Crystal & Symmetry & Functional & Result & measured \\
\hline
I-Cu2WS4 & I-42m & r2SCAN & theoretical E_gap 1.74 eV & optical gap = 2.1 eV (roughly, at an unstated temperature, by diffuse reflectance, on a powder) \\
orthorhombic Ba1 Ge2 O4 & Pnma & r2SCAN & formation enthalpy -2.11 eV atom⁻¹ & - \\